- a-La$_{0.8}$Al$_{0.2}$O$_{1.5}$ in contact with 4H-SiC: r²SCAN with hybrid band edges (remark: a learned potential made the glass) valence-band edge of the semiconductor above that of the insulator 1.82 eV
- rhombohedral Ni$_{7}$Ta$_{6}$ [R$\bar{3}$m, #166]: r2SCAN modulus of elasticity in shear 112 GPa, Young's modulus E 288 GPa
- Pnma GdGaO3(100) on Fd-3m Si(110), fit 2: r²SCAN+rVV10 interfacial work of separation 2.12 J m-2, shortest interatomic distance across the interface 1.70 Å, interface dipole (ID) -1.11 eV
- CaWO$_{4}$(001) (I4$_{1}$/a)/TlF(100) (Pbcm): r²SCAN+rVV10 interfacial work of separation 0.331 J m-2, shortest interatomic distance across the interface 3.19 Å, interface dipole (ID) 0.569 eV
- tetragonal AlFe [P4/mmm, #123]: r2SCAN formation enthalpy -0.20 eV/atom [experiment: AlFe (Pm-3m): formation enthalpy = -50 kJ/mol, or -0.26 eV/atom (thermochemical measurement)]
- C(110) (Fd$\bar{3}$m) covered by Co$_{2}$Si(001) (Pnma), fit 3: r²SCAN+rVV10 with HSE06 band edges (remark: this method failed a lab check: a barrier's change between two metals on one substrate) electron Schottky barrier 4.29 eV, hole Schottky barrier 1.02 eV
- D022 ZrAl3 [I4/mmm], temperature: 1200: PET-MAD, by classical dynamics mean linear thermal expansion coefficient from 300 to 1200 K by molecular dynamics with a universal interatomic potential 12.6 ppm/°C
- tetragonal Al$_{2}$PtNi$_{4}$Ti [I4/mmm, #139], partner: Cu(001), face: (0 0 1): PBEsol work of adhesion to Cu(001) (PBEsol) 4.24 J m-2, W$_{ad}$/W$_{coh}$ with Cu(001) (PBEsol) 1.16